When intermetallic Mg4Sc5Ni (space group No. 123) is calculated with r2SCAN meta-GGA, the calculated band-gap energy is 0.00 eV.
We ran GGA-PBEsol on As3Bi3In7N (space group No. 160) and found that its density of states N(E) averaged over approximately E_F ± 0.4 eV is 0.191 states/eV per atom.
We ran r2SCAN meta-GGA on Pb4SSe2Te (space group P2/m) (at 1.5 GPa) and found that its cell volume per atom is 29.3 Å3/atom.
We ran DFT-LDA on CrPt (space group P4/mmm) (-2% uniaxial strain along [001]) and found that its total magnetic moment per atom is 0.00 μB per atom.
We ran r2SCAN meta-GGA on gold aluminum tin selenide (AuAlSnSe4) (space group No. 5) (ordered, space group C2) (remark: doubtful: it includes the strain energy of another functional's geometry) and found that its formation energy is -0.48 eV/atom.
We ran r²SCAN+rVV10 on molybdenum(VI) oxide-II (ε_[100] = -1.5%, uniaxial) and found that its lattice constant a is 3.844 Å, its cell length b is 3.696 Å, its lattice parameter c is 7.079 Å, its crystal density is 4.889 g/cm³, its mean NN distance is 1.761 Å and its shortest center-to-vertex distance in the Mo coordination polyhedron is 1.673 Å. In the lab, MoO3 (P21/m) shows a = 3.954, b = 3.687, c = 7.095 Å (on the paper's own axes). In the lab, unstrained MoO3 (orthorhombic layer structure, Pbnm, Pnma) shows a density of 4.709 g/cm³ (298 K, from lattice parameters).
When CoCu2In2PtZr2 (space group No. 115) is calculated with r2SCAN meta-GGA, the crystal density is 9.845 g/cm³, the mean NN distance is 2.770 Å, the lattice constant a is 4.553 Å, the lattice parameter c is 6.455 Å and the average nearest-neighbor distance at the 14-coordinate In site is 2.976 Å.
When SnGe4Si7 (space group Cm) (-1% biaxial strain in the (010) plane) is calculated with r2SCAN meta-GGA, the calculated band-gap energy is 0.35 eV.
We ran SCAN+rVV10 on tin telluride (SnTe3) (space group No. 123) (remark: doubtful) and found that its density of states N(E) averaged over approximately E_F ± 0.2 eV is 0.496 states/eV per atom and its average band velocity magnitude at E_F is 9.747 10⁵ m/s.
When lithium magnesium tin sulfide (Li2MgSnS4) (space group No. 82) is calculated with HSE06 hybrid DFT, the cell volume per atom is 22.2 Å3/atom.
When ZrMo3S6Te2 (space group P3m1) is calculated with LDA (VWN), the density of states N(E) averaged over approximately E_F ± 0.4 eV is 0.211 states/eV per atom.
We ran r2SCAN meta-GGA on ordered Sn0.4Ge0.6Se (space group No. 71) (+1.5% isotropic strain within the (001) plane) and found that its first-shell Ge bond distance (max.) is 2.942 Å and its strain perpendicular to the (001) plane is -0.910 %.